Computed values

Hf<sub>2</sub>SnS<sub>3</sub>Se<sub>3</sub> in Cm, monoclinic, two-dimensional (2D) nanosheet, 2-layer | PBE0@PBE | calculated bandgap energy 1.8 eV
BaZnAsF in P4/nmm | HSE06@PBE | calculated bandgap energy 0.9 eV
Cd2ZnS2Se in I-4m2, (100) surface, 6.1 Å film | PBE0@PBE | calculated bandgap energy 3.2 eV
(010)-oriented ordered CdS<sub>0.75</sub>Se<sub>0.25</sub> surface in Cm, monoclinic, 4.2 Å thick film | LDA | calculated bandgap energy 2.2 eV
(001)-oriented BaAg<sub>2</sub>SnSe<sub>4</sub> surface in I222, orthorhombic, 12.9 Å thick film | HSE06@PBE | calculated bandgap energy 1.4 eV; vs measured: bulk BaAg2SnSe4 (orthorhombic, I222): band gap = 1.42 eV
LiSrN in P4<sub>2</sub>/mmc, tetragonal | LDA | calculated bandgap energy 0.2 eV
(11-20)-oriented Nb<sub>3</sub>CN<sub>2</sub> surface in P-6m2, hexagonal, 9.0 Å thick film | PBE | calculated bandgap energy 0.0 eV
GeSSe in P2/m, monoclinic, two-dimensional (2D) nanosheet, 3-layer | r²SCAN (remark: doubtful: the gap is so narrow that the bands may be crossed or inverted) | calculated bandgap energy 0.1 eV
cubic perovskite YAlO<sub>3</sub> | HSE06@PBE | calculated bandgap energy 4.7 eV
(010)-oriented CaZnF<sub>4</sub> surface in Cmmm, orthorhombic, 14.1 Å thick film | vdW-DF-cx | calculated bandgap energy 4.7 eV
(001)-oriented Na<sub>2</sub>CdSnS<sub>4</sub> surface in I-42m, tetragonal, 16.4 Å thick film | HSE06@PBE | calculated bandgap energy 1.5 eV
(11-20)-oriented Sn<sub>2</sub>GeSeTe<sub>2</sub> surface in P3m1, trigonal, 4.3 Å thick film | PBE | calculated bandgap energy 0.9 eV
HfSnO<sub>4</sub> in Cmmm, orthorhombic | LDA | calculated bandgap energy 2.2 eV
Ag<sub>2</sub>NbAsO<sub>6</sub> in R32, rhombohedral | RPBE | calculated bandgap energy 0.2 eV
WPI in P63mc | LDA | calculated bandgap energy 0.0 eV
(11-20)-oriented CdSnPSb surface in R3m, rhombohedral, 4.4 Å thick film | PBE+D3 | calculated bandgap energy 1.0 eV
HfS<sub>2</sub> in Pca2<sub>1</sub>, orthorhombic | HSE03 | calculated bandgap energy 1.7 eV; vs measured: HfS2 (P-3m1): band gap = 1.96 eV
ScInAlN3 in P3m1, (11-20) surface, 9.4 Å film | PW91 | calculated bandgap energy 0.4 eV
carobbiite (KF), (110) facet, 20.6 Å thick film | HSE06@PBE | calculated bandgap energy 6.7 eV; vs measured: bulk KF (Fm-3m): band gap = 10.8 eV
Cu3Au-type MnNi<sub>3</sub> | revPBE | calculated bandgap energy 0.0 eV; vs measured: band gap = 0 eV (ordered fcc, metallic, no gap)
AgPAsI in Pmm2, orthorhombic | r²SCAN | calculated bandgap energy 0.0 eV
BiSbI<sub>6</sub>, two-dimensional (2D) nanosheet | HSEsol | calculated bandgap energy 2.9 eV
IrPt, (010) film, about 8 Å thick, with Co for the outermost Ir | r²SCAN | calculated bandgap energy 0.0 eV
NbC, (110)-oriented film, ~13 Å thick, outermost Nb replaced by Ti | PBE | calculated bandgap energy 0.0 eV